Simulation summary

Experimentally, SiC (P63mc) has a = 3.073, c = 15.118 Å (6H) and a density of 3.21 g/cm³ (6H, calculated from cell, X-ray). When 6H-SiC in P63mc (started as P63mc (form 1)) is calculated with PBEsol, the lattice constant a is 3.084 angstrom, the c-axis lattice parameter is 15.13 angstrom, the density ρ is 3.204 g/cm^3, the mean nearest-neighbour distance is 1.889 angstrom and the shortest distance between silicon and a neighbouring atom is 1.888 angstrom. We ran MACE-MPA-0 (machine-learned potential) on Mn2Ni2N (manganese nickel nitride) in No. 65 and found that its lowest optical phonon frequency at Γ (imaginary shown as negative) is 59.89 1/cm. Experimentally, AgBr (Fm-3m) has a volume of 24.07 Å³/atom (diffraction). When AgBr (silver bromide) in No. 216 is calculated with LDA, the cell volume per atom is 27 Å³ per atom. When TiAl2NbCo8 intermetallic in No. 156 is calculated with SevenNet-l3i5 (machine-learned potential), the formation energy from the elements is -0.3 eV/atom.